Simulation summary

Mo2Au [I4/mmm], at 5 GPa by DFT-r2SCAN → volume strain ε<sub>V</sub> -1.968 %
C<sub>12</sub>H<sub>14</sub>MnN<sub>4</sub>O<sub>14</sub> [P-1, No. 2] by r2SCAN+rVV10+SOC → highest spin moment of any atom 4.252 μ_B, maximum on-site orbital magnetic moment (absolute value) 0.011 μ_B
Cs3Rb3Bi2 [P3m1] by r2SCAN-L (remark: doubtful: the gap is so narrow that the bands may be crossed or inverted) → computed E<sub>g</sub> (direct) 0.211 eV
YFeB [P4/nmm], +1% biaxial strain in the (001) plane by WC → net magnetization 0.18 μ_B/atom
C<sub>5</sub>H<sub>9</sub>NO<sub>6</sub>S [P-1, No. 2], -1.5% [001] uniaxial strain by PET-OMAD-S+D3(BJ) (machine-learned potential) → volume 9.2 Å³ per atom [experiment: unstrained C5H9NO6S (P-1): volume = 10.08 Å³/atom (295 K, diffraction)]
Nb<sub>2</sub>CS<sub>2</sub> [R-3m, No. 166], +1.6% [11-20] uniaxial strain by rev-vdW-DF2 → density of states within about 0.2 eV of the Fermi energy 0.328 states/eV per atom, energy relative to the unstrained structure 3.045 meV per atom, axial stress under uniaxial loading (tensile positive) 3.859 GPa
Sr2YScAg4Zn4 [C2/m] by DFT-PBEsol → density of states within about 0.4 eV of the Fermi energy 0.730 states/eV per atom
V3Re2Al [P4/mmm] by DFT-PBEsol → density of states within about 0.2 eV of the Fermi energy 0.905 states/eV per atom, spin polarisation in the vicinity of the Fermi level 20.84 %, polycrystalline shear modulus in the Voigt-Reuss-Hill approximation 113.0 GPa, Young's modulus E in the Hill approximation 290.9 GPa, elastic modulus C<sub>11</sub> 405.0 GPa, elastic modulus C<sub>12</sub> 149.6 GPa